Experimentally, unstrained SiC (8-layer polytype, P63mc) has a volume of 10.34 Å³/atom (diffraction). 8H-SiC (ε_biax = -2.4% in the (11-20) plane) was studied in PBEsol, where its volume equals 10.0 Å³/atom.
Within PBEsol, Sn4GeTe5 (I4) is found to have a volume of 30.0 Å³/atom.
Within r2SCAN, SnTiO3 (I4/m) is found to have a volume of 14.4 Å³/atom.
Within PBEsol, MnFe3Co2Ni2 (Amm2) (under 10 GPa pressure) is found to have a volume of 10.2 Å³/atom.
As measured, MoTe2 (P63/mmc) has a volume of 24.96 Å³/atom (diffraction). MoTe2 (P63mc) was studied in SCAN+rVV10, where its volume equals 24.9 Å³/atom.
Within PBEsol, K2InBiCl6 (R3) is found to have a volume of 33.0 Å³/atom.
PtCu (P213) was studied in WC, where its volume equals 13.6 Å³/atom.
VCrMnGe (F-43m) (uniaxially strained by -1.2% along [110]) was studied in r2SCAN (remark: doubtful), where its volume equals 12.3 Å³/atom.
BaRhWO6 (P312) was studied in optPBE-vdW, where its volume equals 15.5 Å³/atom.
Within r2SCAN, MgCdZn2O4 (R3m) (-2% uniaxial strain along [0001]) is found to have a volume of 12.8 Å³/atom.
Na2CdSiS4 (I-42m) was studied in r2SCAN, where its volume equals 24.3 Å³/atom.
CsRb2AsO4 (I-42m) was studied in HSE06, where its volume equals 22.4 Å³/atom.
VTi5C6 (C2/m) (ε_biax = -0.75% in the (100) plane) was studied in MACE-MPA-0 (machine-learned potential), where its volume equals 9.8 Å³/atom.
PbZn3Se3Te (Imm2) was studied in PBEsol, where its volume equals 26.0 Å³/atom.
In the lab, unstrained C3H5N9 (P-1) shows a volume of 9.92 Å³/atom (150 K, diffraction). C3H5N9 (P-1) (ε_biax = +2% in the (001) plane) was studied in HSE06+D3, where its volume equals 10.1 Å³/atom.
TaMoSi2C4 (P3m1) was studied in LDA, where its volume equals 11.7 Å³/atom.